[GGA-PBEsol] Ga2AlPAs2 (100) (I-4m2), 7.9 Å thick film: IP = 5.20 eV
[GGA-PBE] Al4As3P (Pm-3m): average volume per atom = 18.1 Å^3/atom
[GGA-PBEsol] Al2PAs (11-20) (R3m), 5.9 Å thick film: γ_surf = 0.94 J m-2
[GGA-PBEsol] coesite (silicon dioxide), substitutional antimony impurity at the silicon site (site 2 of 2), 1/8 substitution (remark: doubtful): substitution energy = 6.02 eV
[GGA-PBEsol] InGaAlP3 (C2), Ge substituting for Ga (site 1 of 2), 1 in 6: computed largest energy gap near the Fermi level = 1.032 eV, computed HOMO-LUMO gap = 0.000 eV
[GGA-PBE] MgCd2Hg3Te6 (P3m1), Au substituting for Hg (site 2 of 3), 16.7% Au: computed HOMO-LUMO gap = 0.000 eV
[RPBE] wurtzite indium(III) nitride (10-10), 6.2 Å thick film: computed energy gap = 0.82 eV; vs experimental value: bulk InN (P63mc): band gap 0.69 eV
[DFT-LDA] Ta4NbMoC6 (Cm): average volume per atom = 10.7 Å^3/atom
[GGA-PBE] SnGeO4 (100) (P-42_1m), 4.7 Å thick film: average nearest-neighbor distance ⟨d_NN⟩ = 1.811 Å, geometric slab thickness excluding atomic radii = 4.258 Å, minimum distance between any two atoms = 1.766 Å
[GGA-PBE] B3BiAsSb (P3m1), (11-20) surface, 3.7 Å film: EA = 3.81 eV
[r2SCAN+rVV10] CaCl2-type germanium oxide, neutral germanium vacancy defect, 24-atom supercell at -1% (100) epitaxial strain: total magnetization of the cell = 4 μ_B, largest atomic spin magnetic moment = 0.492 μ_B
[PET-OMat-S (machine-learned potential)] V3Al3BiSb2 (C2): formation energy = 0.05 eV/atom
[PBE+D4] CsCl-type potassium chloride (110), 13.6 Å thick film: IP = 5.44 eV; vs experimental value: KCl (Fm-3m): ionisation energy 8.6 eV (slow-electron absorption)
[PBEsol+D3(BJ)] Ga2AlSb3 (100) (Imm2), 6.5 Å thick film: WF = 4.66 eV
[GGA-PBE] Co2Ni3Cu2 (11-20) (R3m), 5.0 Å thick film: electronic density of states near the Fermi level (within about 0.2 eV) = 1.265 states/eV per atom, electron spin polarization in an energy window around E_F = -70.47 %, largest atomic spin magnetic moment = 1.939 μ_B
[GGA-PBEsol] NaPt2Se3 (P6_3mc), neutral selenium vacancy defect (site 1 of 2), 24-atom supercell, referenced to the pure elements: formation energy E_f = 2.73 eV